## CrTiSiC3 (P3m1, no. 156)
PET-OMat-S (machine-learned potential) results
bulk modulus: 167 GPa

## Fe3SnSe2 (P63/mmc, no. 194)
rVV10 results
bulk modulus: 53 GPa

## MoAgPt (Cmmm, no. 65)
r²SCAN results
bulk modulus: 195 GPa

## Mg3Nb2Se8 (C2/m, no. 12)
SevenNet-l3i5 (machine-learned potential) results
bulk modulus: 42 GPa

## TiAg2Al5 (I4/mmm)
MACE-MPA-0 (machine-learned potential) results
bulk modulus: 91 GPa

## MgIr2Pb2 (Pmmn)
PET-MAD-S 1.6 (machine-learned potential) results
bulk modulus: 106 GPa

## Cu8GaGe2 (Immm)
PET-OMat-S (machine-learned potential) results
bulk modulus: 114 GPa

## Cu2TiN2 (P-3m1)
PET-MAD-S 1.6 (machine-learned potential) results
bulk modulus: 188 GPa

## Y2AuZn (Fm-3m)
PET-MAD-S 1.6 (machine-learned potential) results
bulk modulus: 74 GPa

## body-centered cubic Sr
r2SCAN+rVV10 results
bulk modulus: 11 GPa
measured: Sr (fcc, Fm-3m): bulk modulus = 11.6 GPa

## Nb2CrMn (Fm-3m, no. 225)
GGA-PBEsol results
bulk modulus: 230 GPa

## cubic ZnO2
GGA-PBEsol results
bulk modulus: 159 GPa
measured: ZnO2 (Pa-3): bulk modulus = 174 GPa (nanostructure, compression to 36 GPa at room temperature)